Within PET-OMat-S (machine-learned potential), MnFe6Pt2Pd intermetallic [No. 99] (remark: without LO-TO splitting) is found to have a top optical phonon of 268 cm⁻¹.

Within PBEsol, Ru2CoNi intermetallic [No. 166] ((11-20) plane strained biaxially by -2.4%) is found to have a net moment of 0.21 μB per atom.

Within PBEsol, LuVIn [Fmm2] (+1.5% biaxial strain in the (010) plane) is found to have a net moment of 0.00 μB per atom.

HfSnS2Se2 [No. 156] ((0001) plane strained biaxially by -2.4%) was studied in PBE0, where its calculated band gap equals 1.72 eV.

Within SevenNet-l3i5 (machine-learned potential), Ta2Cr2TiC5 [I4/mmm] is found to have a shear modulus (Hill average) of 148.2 GPa, a Young's modulus (Hill average) of 374.7 GPa, an elastic constant C11 of 470.2 GPa, an elastic constant C12 of 235.2 GPa, an elastic constant C13 of 92.61 GPa and an elastic constant C33 of 602.7 GPa.

Within HSE06, the yttrium gadolinium oxide YGdO3 [No. 156] (+2% uniaxial strain parallel to [1-100]) is found to have a net moment of 1.40 μB per atom.

potassium hexafluorotitanate(IV) [No. 164] was studied in LDA, where its volume equals 13.2 Å³ per atom. In the lab, it shows a volume of 14.63 Å³/atom (diffraction).

BaRuO2S [No. 123] was studied in MACE-MPA-0 (machine-learned potential), where its volume equals 16.9 Å³ per atom.

Ca4AsNbS8 [No. 12] was studied in PET-MAD-S 1.6 (machine-learned potential), where its lowest optical phonon at the zone centre (negative if imaginary) equals -167.4 cm⁻¹.

Within r2SCAN, MoNbTi2O8 [C2/m] is found to have a density of states within about 0.4 eV of the Fermi level of 0.207 states/eV per atom, a spin polarisation near the Fermi level of 51.36 % and a largest spin moment on one atom of 2.146 μB.

ordered W0.25Mo0.75Se0.75Te1.25 [No. 6] ((001) plane strained biaxially by -1.5%) was studied in PBE+D3(BJ), where its density of states within about 0.4 eV of the Fermi level equals 0.320 states/eV per atom, its energy relative to the unstrained cell equals 5.269 meV/atom and its mean in-plane stress, positive in tension equals -2.489 GPa.

Ag5PS4I2 [Amm2] (+2% biaxial strain in the (001) plane) was studied in PET-OMat-S (machine-learned potential) (remark: without LO-TO splitting), where its top optical phonon equals 476 cm⁻¹.